We ran DFT-HSE06 on LiPb3SiS4Br3 (P63) and found that its theoretical electronic band gap is 3.7 eV. We ran DFT-r2SCAN on the (0001) surface of Ti3Au3C2 (R-3m) and found that its specific surface energy is 0.9 J/m^2. When GaTi4Ge3Sb3Te (P-4m2) is calculated with DFT-PBEsol, the cell volume per atom is 18 Å³/atom. We ran DFT-r2SCAN on the (011) surface of Cd21Se22S (P-1) and found that its ionization potential (IP) is 5.6 eV. We ran r2SCAN+U+rVV10 on W8Ca7TlO32 (P-4) and found that its density ρ is 6.61 g/cm^3 and its E_compound − E_competing phases is 20 meV per atom. We ran DFT-r2SCAN on KGaAs2O7 (P-1) and found that its bulk elastic modulus is 54 GPa. When the (331) surface of SrIr2 (Fd-3m) is calculated with DFT-r2SCAN, the specific surface energy is 1.4 J/m^2. When Li2CdGeS4 (I-4) is calculated with DFT-r2SCAN, the cell volume per atom is 21 Å³/atom. Experiment gives Li2CdGeS4 (Pmn21) a volume of 21.10 Å³/atom (296 K, diffraction). When Ac2KSbTe2 (P-3m1) is calculated with r2SCAN+rVV10, the net magnetization is 0.0 Bohr magnetons per atom. We ran r2SCAN+D4 on Ta3Se2 (I4/mmm) and found that its shear modulus μ is 42 GPa and its elastic modulus is 105 GPa. When MoHfB4 (Immm) is calculated with DFT-r2SCAN, the formation energy per atom is -0.7 eV/atom. We ran DFT-r2SCAN on the (010) surface of Pd5Fe (Cmmm) and found that its work function Φ is 4.8 eV. We ran DFT-r2SCAN on Ta3C2S2 (P3m1) and found that its formation energy per atom is -0.9 eV/atom. We ran DFT-HSE06 on SrAl12O19 (P63/mmc) and found that its theoretical min. direct gap is 6.55 eV. Measurements on SrAl12O19 (P63/mmc) find a band gap of 7.6 eV (magnetoplumbite, approximate). We ran DFT-r2SCAN on CrAg4F7 (P21) (remark: the magnetic order is undecided) and found that its maximum atomic magnetic moment μ_max is 2.39 μB, its μ_0M_s is 0.21 T and its energy gain of the FM state over the most stable alternative spin configuration is 0.0 meV per magnetic atom. When the neutral Vac_O defect in Mn3Y2Te3O18 (P321) (O-rich) is calculated with r2SCAN+rVV10, the ΔE_f is 2.5 eV.